First-principles data

Compound  Symmetry  Case  Method  Remark  Result  lab value
chalcopyrite silver aluminum disulfide  -  Er replacing Ag, 1 in every 8 substituted  HSEsol  doubtful  total spin magnetic moment of the cell 2.001 μB; largest local spin magnetic moment μ_spin 2.056 μB  -
Au1 Mg2 Sr1 (110) surface  Cmcm, No. 63  slab thickness = 16.4 Å  BEEF-vdW  -  E_vac − E_F 3.59 eV  -
kyanite (Al2SiO5)  P-1, No. 2  In replacing Si (site 1 of 2), 1 in every 4 substituted  HLE16  -  calculated largest energy gap near the Fermi level 4.465 eV; calculated occupied-unoccupied gap 0.800 eV  undoped Al2SiO5 (kyanite, P-1): band gap 9.4 eV (300 K, normal-incidence specular reflectance)
Cd2 O1 Rb2 Se2 (010) surface  C2/m, No. 12  slab thickness = 10.6 Å  HSE06  -  ionization potential 5.14 eV  -
Ca1 O3 Pt1  P6_322, No. 182  -  r²SCAN  -  formation energy per atom -1.71 eV atom⁻¹  -
TiRhAs  F-43m  -  SevenNet-0 (machine-learned potential)  -  average volume per atom 17.3 A^3/atom  TiRhAs (Pnma): volume 14.88 Å³/atom (diffraction)
Cu1 Se1 Y2 (100) surface  Cmcm, No. 63  slab thickness = 3.9 Å  vdW-DF3-opt1  -  N(E) within ~0.2 eV of E_F 1.146 states/eV per atom  -
Au3 Lu3 Sb4  I-43d, No. 220  Hf replacing Lu, 1 in every 12 substituted  r²SCAN  -  cell length a 9.770 angstrom; ⟨d⟩ from the doped site to its 12 NNs 3.215 angstrom; ΔV_atom/V_atom -0.656 %  -